Simulation summary

With DFT-r2SCAN, we obtain for trigonal Sn2Zn2SrBa (P-3m1) a volume of 29.9 Å³/atom.

Calculations on Li3VO4 (P2/c) (-3% uniaxial strain along [010]) with DFT-PBEsol yield a volume of 8.2 Å³/atom. Measurements on unstrained Li3VO4 (Pmn21) find a volume of 10.65 Å³/atom (diffraction).

Calculations on parawollastonite-type CdSiO3 with mTASK yield a mean electron mass of 0.42 m_e.

With DFT-r2SCAN, we obtain for orthorhombic CoIrZr (Imma) (-1.5% biaxial (010) strain at constant perpendicular cell length) a mean distance to the nearest neighbour of 2.580 Å, a shortest distance from Co to its first shell of neighbours of 2.419 Å and a longest distance from Co to its first shell of neighbours of 2.488 Å.

Calculations on NaBrF6 (R-3m) with DFT-PBEsol yield a calculated band gap of 3.72 eV.

Calculations on cubic Hf4BN3 (Pm-3m) with vdW-DF3-opt1 yield a Poisson's ratio (Hill average) of 0.221, a longitudinal speed of sound in a polycrystal of 6.081 km/s, a transverse speed of sound in a polycrystal of 3.640 km/s and an elastic Debye temperature of 525.0 K.

With PET-OMAD-S (machine-learned potential), we obtain for SrCaS4 (P4/nbm) a bulk modulus of 56 GPa.

With LAK, we obtain for trigonal HfCe2O6 (P-3m1) (-2% [0001] uniaxial strain) a calculated band gap of 1.86 eV.